DFT results

| Formula | Symmetry | Method | Result | lab value |
|---|---|---|---|---|
| Ti4MoC4N | R-3m | r²SCAN | shear modulus 208 GPa; Young's modulus 503 GPa | - |
| Au1 Ca2 N1 | Cmcm | r²SCAN | formation energy -0.92 eV per atom | - |
| Ba8Mn8O21 | Pm | HSE | magnetic moment 0.00 μB per atom | - |
| C2S7Cl6 | P-1 | r2SCAN+D4 | volume 25.4 Å³ per atom | volume 25.15 Å³/atom (diffraction) |
| wurtzite gallium nitride | P63mc | r2SCAN+rVV10 | shear modulus 114 GPa; Young's modulus 287 GPa | shear modulus 120 GPa (isotropic average), Young's modulus 294 GPa |
| ordered CuAlSe1.5S0.5 | C2 | r2SCAN+rVV10 | shear modulus 33 GPa; Young's modulus 86 GPa | - |
| Ca2 O3 V1 | P-3m1 | r2SCAN+U | density 4.03 g/cm³; energy above competing phases 27 meV/atom | - |
| hexagonal antiperovskite Ba3SbN | P63/mmc | the RPA on the bulk modulus (on r2SCAN's orbitals) | bulk modulus by the RPA 31 GPa | - |